Computed values

## Sc5In2N7 (I4/mmm)
PET-OMat-S (machine-learned potential) results
shear modulus (Hill average): 123.5 GPa
Young's modulus (Hill average): 301.9 GPa
elastic constant C11: 375.3 GPa
elastic constant C12: 66.83 GPa
elastic constant C13: 113.0 GPa
elastic constant C33: 298.2 GPa

## GeSi5C6 (P3m1), on the lattice of SnSi5C6
GFN1-xTB (tight binding) results
shear modulus (Hill average): 129.8 GPa
Young's modulus (Hill average): 316.4 GPa
elastic constant C11: 378.0 GPa
elastic constant C12: 113.7 GPa
elastic constant C13: 73.18 GPa

## ordered GeS0.5Se0.5 (R-3m)
PBEsol results
shear modulus (Hill average): 50.81 GPa
Young's modulus (Hill average): 122.3 GPa
elastic constant C11: 132.8 GPa
elastic constant C12: 28.39 GPa
elastic constant C13: 46.00 GPa
elastic constant C33: 113.0 GPa

## NaSnSb (P6_3mc)
PBE results
shear modulus (Hill average): 11.64 GPa
Young's modulus (Hill average): 29.65 GPa
elastic constant C11: 46.62 GPa
elastic constant C12: 13.97 GPa
elastic constant C13: 15.59 GPa
elastic constant C33: 23.55 GPa

## K4HBr3 (P4/mmm)
SevenNet-0 (machine-learned potential) results
shear modulus (Hill average): 8.69 GPa
Young's modulus (Hill average): 21.37 GPa
elastic constant C11: 24.72 GPa
elastic constant C12: 12.14 GPa
elastic constant C13: 4.02 GPa
elastic constant C33: 28.56 GPa

## diamond (C)
rev-vdW-DF2 results
shear modulus (Hill average): 516.9 GPa
Young's modulus (Hill average): 1110 GPa
energy relative to the P63/mmc structure: 42.54 meV/atom
Poisson's ratio (Hill average): 0.074
Vickers hardness (empirical estimate): 78.04 GPa
observed: shear modulus 532.6 GPa (diamond, single crystal, GHz-ultrasonic interferometry), Young's modulus 1140 GPa (single crystal, GHz ultrasonic interferometry), Poisson's ratio 0.068 (diamond, from Voigt-averaged single-crystal constants), Vickers hardness 10000 kgf/mm² (diamond, natural)

## fluorite-type CoSi2 (Fm-3m)
GFN1-xTB (tight binding) results
shear modulus (Hill average): 42.27 GPa
Young's modulus (Hill average): 117.3 GPa
elastic constant C11: 215.9 GPa
elastic constant C12: 152.6 GPa
elastic constant C44: 51.28 GPa
observed: Young's modulus 160 GPa, C11 225 GPa (single crystal, 298 K, ultrasonic), C12 138 GPa (single crystal, 298 K, ultrasonic), C44 84 GPa (single crystal, 298 K, ultrasonic)

## fluorite-type SnO2 (Fm-3m)
r2SCAN+rVV10 results
shear modulus (Hill average): 75.43 GPa
Young's modulus (Hill average): 205.2 GPa
elastic constant C11: 580.3 GPa
elastic constant C12: 77.75 GPa
elastic constant C44: 23.20 GPa
observed: SnO2 (P42/mnm): shear modulus 101.8 GPa (single crystal, average of measured elastic constants), Young's modulus 263 GPa (298 K)

## Sc2InAlO6 (P-6m2)
SevenNet-0 (machine-learned potential) results
shear modulus (Hill average): 66.26 GPa
Young's modulus (Hill average): 175.9 GPa
elastic constant C11: 263.1 GPa
elastic constant C12: 157.8 GPa
elastic constant C13: 112.8 GPa
elastic constant C33: 246.3 GPa

## PbCdS2 (R-3m)
PET-MAD-S 1.6 (machine-learned potential) results
shear modulus (Hill average): 25.35 GPa
Young's modulus (Hill average): 67.47 GPa
elastic constant C11: 96.94 GPa
elastic constant C12: 52.57 GPa
elastic constant C13: 49.71 GPa
elastic constant C33: 100.6 GPa

## Cd4Hg2S3Se3 (P3m1)
MACE-MPA-0 (machine-learned potential) results
shear modulus (Hill average): 13.47 GPa
Young's modulus (Hill average): 36.64 GPa
elastic constant C11: 61.09 GPa
elastic constant C12: 36.85 GPa
elastic constant C13: 30.22 GPa
elastic constant C33: 77.06 GPa

## Pr2MnN2Cl2 (I4/mmm)
MACE-MPA-0 (machine-learned potential) results
shear modulus (Hill average): 35.40 GPa
Young's modulus (Hill average): 88.56 GPa
elastic constant C11: 178.7 GPa
elastic constant C12: 68.63 GPa
elastic constant C13: 30.51 GPa
elastic constant C33: 47.21 GPa